First-principles data

According to DFT (PBE), elpasolite Br6Cs2NaY (Fm-3m) has a V/N of 38.0 A^3/atom. Experiment gives it a volume of 36.12 Å³/atom (diffraction).

According to HSEsol, Hg2GeSe4 (I-4) has a V/N of 26.0 A^3/atom. As measured, it has a volume of 25.93 Å³/atom (diffraction).

According to r2SCAN+U, CoK2O5V (P2_1) has a V/N of 18.0 A^3/atom.

According to r2SCAN+D4, chalcopyrite CdGeP2 (I-42d) has a V/N of 22.2 A^3/atom. In experiments on CdGeP2 (I-42d), the volume is 22.15 Å³/atom (diffraction).

At the r2SCAN meta-GGA level, LiMg2AlF8 (Cmm2) shows a V/N of 10.2 A^3/atom.

According to r2SCAN+rVV10, NiI2 (Pnnm) has a V/N of 28.2 A^3/atom.

At the r2SCAN+D4 level, ISSb (P2_1/m) shows a V/N of 31.8 A^3/atom. Experiment gives ISSb (Pnma) a volume of 29.49 Å³/atom (diffraction).

At the r2SCAN meta-GGA level, CoGeLi2S4 (Pc) shows a V/N of 19.8 A^3/atom.

According to r2SCAN+rVV10, Cu2Fe2SeS3 (C2) has a V/N of 18.5 A^3/atom.

At the r2SCAN+rVV10 level, KSb2Zn2 (I4/mmm) shows a V/N of 27.0 A^3/atom.

At the HSEsol level, Cl4S2Se2Ti3 (P2/m) shows a V/N of 23.2 A^3/atom.

At the r2SCAN meta-GGA level, BMnTa (P-62m) shows a V/N of 10.9 A^3/atom.

According to r2SCAN+D3, LiCl·6H2O (Fmm2) has a V/N of 7.6 A^3/atom.

According to r2SCAN meta-GGA, N6Sc2Zr3 (C2/m) has a V/N of 12.8 A^3/atom.

According to r2SCAN meta-GGA, O8RbS2Sc (C2/m) has a V/N of 15.6 A^3/atom.

According to r2SCAN+rVV10, As4BaGdTh2 (R-3m) has a V/N of 28.6 A^3/atom.

At the r2SCAN meta-GGA level, Pt2Sb (I4/mmm) shows a V/N of 19.4 A^3/atom.

According to r2SCAN meta-GGA, PdGa2Te4 (I4/m) (no spin) has a V/N of 30.2 A^3/atom.

According to r2SCAN meta-GGA, BaF5Ti (P2_12_12_1) has a V/N of 14.6 A^3/atom.

At the r2SCAN meta-GGA level, CsHSe (I4/m) shows a V/N of 28.9 A^3/atom.

At the optB86b-vdW level, Cd(NH3)I2 (R3m) shows a V/N of 24.9 A^3/atom.

At the r2SCAN meta-GGA level, BeRuSi (Cmcm) shows a V/N of 11.2 A^3/atom.

At the r2SCAN meta-GGA level, La4Au3Zn4Si3 (Amm2) shows a V/N of 22.1 A^3/atom.

At the DFT (PBE) level, BaNaTe3U (C2/m) shows a V/N of 36.7 A^3/atom.